1. Cu2InAlS2Se2(100) slab [C2], 8.3 Å thick: HSE calculated direct band gap 2.244 eV
2. MgZn4Se5 [I-4], (100) surface, 4.5 Å film: GGA-PBEsol calculated direct band gap 2.225 eV
3. GeP [R3m], freestanding sheet, 1L: BEEF-vdW calculated direct band gap 2.381 eV [measured: bulk GeP (C2/m): band gap 0.9 eV]
4. Hf4ZrS8Te2 [C2/m], sheet, 1 layer: r²SCAN calculated direct band gap 0.354 eV
5. ScAlN2(11-20) slab [P3m1], 8.3 Å thick: LDA calculated direct band gap 2.299 eV
6. LiBaP(11-20) slab [P63/mmc], 4.5 Å thick: r²SCAN calculated direct band gap 0.462 eV
7. HRhS2 [Pmn21]: GW (G0W0 from r²SCAN) calculated direct band gap 1.278 eV
8. LaLuO3 [P63/mmc]: HSE calculated direct band gap 4.843 eV [measured: LaLuO3 (Pnma): optical gap 5.6 eV (at an unstated temperature, on a single crystal)]